Computed values

We ran GGA-PBEsol on terbium mononitride (space group Fm3̄m, cubic) (under uniaxial strain of +1.6% in the [111] direction, other dimensions fixed) (remark: doubtful) and found that its density of states within about 0.2 eV of the Fermi level is 2.026 states/eV per atom and its spin polarisation near the Fermi level is -96.45 %.
When CdNaO₂ (space group P4/mmm, tetragonal) is calculated with SevenNet-0 (machine-learned potential), the volume is 13 Å³/atom.
We ran PBE+D3(BJ) on silicon(IV) selenide (space group Pa3̄, cubic) and found that its density is 5.393 g/cm³, its mean distance to the nearest neighbour is 2.505 Å, its lattice constant a is 6.119 Å and its shortest distance from Si to another atom is 2.505 Å. In experiments on SiSe2 (phase not stated), the density is 3.665 g/cm³.
When HfTiSe₂Te₂ (space group P3m1, trigonal) ((0001) in-plane biaxial strain of -0.5%) is calculated with r2SCAN+D3(BJ) (remark: doubtful), the density of states within about 0.2 eV of the Fermi level is 0.223 states/eV per atom.
We ran RPBE on LaAl4 (space group I4/mmm) (on the lattice of SrAl4) (remark: without LO-TO splitting) and found that its highest zone-center phonon frequency is 343 cm-1.
When ordered Hg₀.₅Zn₀.₅Te (space group R3m, rhombohedral) ((0001) in-plane biaxial strain of -1.2%) is calculated with PET-MAD-S 1.6 (machine-learned potential), the lowest optical phonon at the zone centre (negative if imaginary) is 31.00 cm⁻¹.
We ran SevenNet-l3i5 (machine-learned potential) on HfGe₃O₈ (space group P4̄2m, tetragonal) and found that its volume is 10 Å³/atom.
We ran GGA-PBE on InScAl₂N₄ (space group P3m1, trigonal) ((101̄0) in-plane biaxial strain of +2%) and found that its mean electron effective mass is 0.26 m_e.
We ran LDA on Ga₃AsSb₂ (space group P3m1, trigonal) ([11̄00] axis strained uniaxially by +1.2%) and found that its density of states within about 0.2 eV of the Fermi level is 0.031 states/eV per atom, its energy relative to the unstrained cell is 1.042 meV/atom and its uniaxial stress, positive in tension is 1.075 GPa.
We ran MACE-MPA-0 (machine-learned potential) on CrCo₂NiB₄ (space group Pm, monoclinic) and found that its shear modulus (Hill average) is 121.0 GPa, its Young's modulus (Hill average) is 315.6 GPa, its Poisson's ratio (Hill average) is 0.304, its longitudinal speed of sound in a polycrystal is 7.809 km/s, its transverse speed of sound in a polycrystal is 4.140 km/s and its elastic Debye temperature is 688.9 K.
We ran GGA-PBEsol on ReGa₂ (space group P6₃/mmc, hexagonal) and found that its volume is 16 Å³/atom.
We ran PET-MAD-S 1.6 (machine-learned potential) on ordered InP₀.₅Sb₀.₅ (space group R3m, rhombohedral) and found that its elastic constant C44 is 20.90 GPa.
We ran GGA-PBEsol on a 2D form of germanium(II) iodide and found that its lattice constant a is 4.199 Å, its mean distance to the nearest neighbour is 2.980 Å and its height between the outermost atoms is 3.466 Å.
We ran GGA-PBE on YReRu₂Si₂ (space group Cmmm, orthorhombic) ([100] axis strained uniaxially by +2%) (remark: doubtful) and found that its density of states within about 0.2 eV of the Fermi level is 0.816 states/eV per atom.
When FeCoNi (space group P3m1, trigonal) is calculated with EAM (force field), the shear modulus (Hill average) is 55.81 GPa, the Young's modulus (Hill average) is 149.6 GPa, the elastic constant C11 is 274.0 GPa, the elastic constant C12 is 114.7 GPa, the elastic constant C13 is 82.62 GPa and the elastic constant C33 is 297.9 GPa. Experimentally, FeCoNi (fcc, Fm-3m) has a shear modulus of 62.1 GPa and a Young's modulus of 162.3 GPa (tensile test).
When CaCdGeP₂ (space group P6₃mc, hexagonal) ([112̄0] axis strained uniaxially by +1%) is calculated with r²SCAN, the volume is 23 Å³/atom.
We ran LDA on AgGaSiO4 (space group I212121) (at 3 GPa) and found that its calculated band gap is 1.1 eV.
We ran LDA on Cs3TaO8 (space group I-42m) (on the lattice of Rb3TaO8) and found that its calculated smallest direct gap is 3.660 eV.
We ran GGA-PBEsol on Sn₅Ga₃ (space group R3̄m, rhombohedral) and found that its volume is 24 Å³/atom.
When ordered W₀.₂₅Mo₀.₇₅O₃ (space group Pm, monoclinic) ((001) in-plane biaxial strain of +2%) is calculated with rev-vdW-DF2, the lattice constant a is 3.946 Å, the lattice constant b is 3.796 Å, the lattice constant c is 13.76 Å, the density is 5.346 g/cm³, the mean distance to the nearest neighbour is 1.783 Å and the shortest distance from Mo to its first shell of neighbours is 1.682 Å.
We ran GGA-PBE on Na2IrO3 (space group C2/m) and found that its formation energy is -1.3 eV/atom.
When PbTi₂SnO₆ (space group P4/mmm, tetragonal) is calculated with B3LYP, the calculated band gap is 2.7 eV.
When CdHgSSe (space group P3m1, trigonal) is calculated with GGA-PBE, the formation energy is -0.4 eV/atom.
We ran PET-OMat-S (machine-learned potential) on rutile-type silicon dioxide (at p = 5 GPa) and found that its elastic constant C44 is 238.2 GPa. In the lab, SiO2 (stishovite (rutile structure), P42/mnm) at ambient pressure shows a C44 of 252 GPa (298 K).
We ran HSE06@PBE on GaAl3N4 (space group P-4m2) (at 20 GPa) and found that its calculated band gap is 4.6 eV. When GaAl3N4 (alloy, P63mc) is measured, the band gap is 5.2 eV (film, doped, 295 K, photoluminescence).
When Sc5AlN6 (space group C2/m) (-1% biaxial strain in the (001) plane) is calculated with GGA-PBE, the volume is 11 Å³/atom.
We ran PET-OMat-S (machine-learned potential) on RuCo2NiSi8 (space group Pmmm) (-0.75% biaxial strain in the (001) plane) and found that its energy relative to the unstrained cell is 0.919 meV/atom and its mean in-plane stress, positive in tension is -1.476 GPa.
When Ru5Si3 (space group Pbam) (+1.2% uniaxial strain along [001]) is calculated with GGA-PBE, the density of states within about 0.4 eV of the Fermi level is 0.702 states/eV per atom.
We ran rev-vdW-DF2 on WMoSTe₃ (space group Pmc2₁, orthorhombic) ((001) plane strained biaxially by +3%, remaining dimensions unchanged) and found that its mean distance to the nearest neighbour is 2.596 Å, its shortest distance from Te to its first shell of neighbours is 2.733 Å and its longest distance from Te to its first shell of neighbours is 2.769 Å.
When Li₂LaCd (space group Fm3̄m, cubic) (lattice fixed to that of Li₂LaIn) is calculated with MACE-MPA-0 (machine-learned potential), the longitudinal speed of sound in a polycrystal is 3.121 km/s, the transverse speed of sound in a polycrystal is 1.552 km/s and the elastic Debye temperature is 184.6 K.
When WCoCuAl (space group P4mm, tetragonal) is calculated with revTPSS, the density of states within about 0.2 eV of the Fermi level is 0.540 states/eV per atom and the mean Fermi velocity is 3.772 10⁵ m/s.
When NiBe₃ (space group Pm3̄m, cubic) is calculated with GGA-PBE, the calculated band gap is 0.0 eV.